First-principles data

ZrB12 in Fm-3m / DFT-PBEsol / volume per atom: 7.7 Å³/atom [experimental value: volume = 7.82 Å³/atom (293 K, diffraction)]
Zn2Mg2CaBa in Amm2, orthorhombic / DFT-PBE / volume per atom: 26.6 Å³/atom
Al / rSCAN / volume per atom: 16.0 Å³/atom [experimental value: volume = 16.60 Å³/atom (diffraction)]
SnZnCu2STeSe2 in P1, triclinic / DFT-PBEsol / volume per atom: 23.0 Å³/atom
IrPtAl3 in P3m1 / MACE-MPA-0 (machine-learned potential) / volume per atom: 16.1 Å³/atom
MnFe in P4/mmm / DFT-PBEsol (remark: doubtful) / volume per atom: 10.1 Å³/atom
TiWO5 in Pmn21 / DFT-PBE / volume per atom: 13.5 Å³/atom
beta-Ge3N4 in P63/m / DFT-PBEsol / volume per atom: 12.4 Å³/atom
Ti2Cl3I2Br in Pm / PBE+D3(BJ) / volume per atom: 28.5 Å³/atom
Sn4Ag3Au2Ni3 in P2/m, monoclinic / MACE-MPA-0 (machine-learned potential) (remark: doubtful: it relaxed to a cell whose proportions differ from the given one's by over 8%) / volume per atom: 17.9 Å³/atom
rock-salt HfN / DFT-r2SCAN (remark: doubtful: two programs disagree under PBEsol) / volume per atom: 11.5 Å³/atom [experimental value: volume = 11.53 Å³/atom (diffraction)]
ZrHfNi2Co2Si4 in C222, orthorhombic / MACE-MPA-0 (machine-learned potential) / volume per atom: 13.6 Å³/atom
layered NbLiO2 / MACE-MPA-0+D3(BJ) (machine-learned potential) / volume per atom: 9.8 Å³/atom [experimental value: volume = 9.66 Å³/atom (diffraction)]
Sc2Sb2SeTe5 in Cm / PBE+D3(BJ) / volume per atom: 27.9 Å³/atom
rock-salt InN in Fm-3m / DFT-PBEsol / volume per atom: 12.6 Å³/atom [experimental value: InN (P63mc): volume = 15.39 Å³/atom (diffraction)]
GeSb2Te4 in R-3m, rhombohedral / DFT (LDA) / volume per atom: 29.0 Å³/atom
Hg2K in Imma, orthorhombic / DFT-PBE / volume per atom: 34.4 Å³/atom [experimental value: volume = 30.55 Å³/atom (diffraction)]
In4AgNi in I422, tetragonal / DFT-PBE / volume per atom: 21.0 Å³/atom
Al5PAs3Sb in R3m, rhombohedral / PET-MAD-S 1.6+D3(BJ) (machine-learned potential) / volume per atom: 23.3 Å³/atom
AlCoAg in I4mm, tetragonal / PET-OMat-S (machine-learned potential) / volume per atom: 14.0 Å³/atom
NbLuO4 in I4_1/amd, tetragonal / PET-OMAD-S (machine-learned potential) / volume per atom: 14.1 Å³/atom
Li4SiCPN3 in Amm2 / vdW-DF-cx / volume per atom: 16.9 Å³/atom
güggenite (Cu2MgO3) / MACE-MPA-0 (machine-learned potential) / volume per atom: 10.4 Å³/atom [experimental value: volume = 9.94 Å³/atom (diffraction)]
Ga4InP3As2 in R3m, rhombohedral / DFT-PBEsol / volume per atom: 22.1 Å³/atom
CoNiAsSb in P3m1 / SevenNet-l3i5 (machine-learned potential) / volume per atom: 15.9 Å³/atom
Ta2K3CsCl12 in P-4m2, tetragonal / PET-OMat-S (machine-learned potential) / volume per atom: 30.0 Å³/atom
2H-AgInO2 in P63/mmc / MACE-MPA-0 (machine-learned potential) / volume per atom: 15.6 Å³/atom [experimental value: AgInO2 (R-3m): volume = 14.63 Å³/atom (diffraction)]
V3TiO8 in Immm, orthorhombic / SevenNet-0 (machine-learned potential) / volume per atom: 10.4 Å³/atom
GaAl2SbAs2 in P3m1 / PET-MAD-S 1.6 (machine-learned potential) / volume per atom: 25.0 Å³/atom
CdHgSeTe in R3m / Stillinger-Weber (force field) / volume per atom: 30.7 Å³/atom
Ge3ZnO4 in Pmm2, orthorhombic / rVV10 / volume per atom: 15.6 Å³/atom
InAl3Sb3N in R3m, rhombohedral / DFT-r2SCAN / volume per atom: 24.5 Å³/atom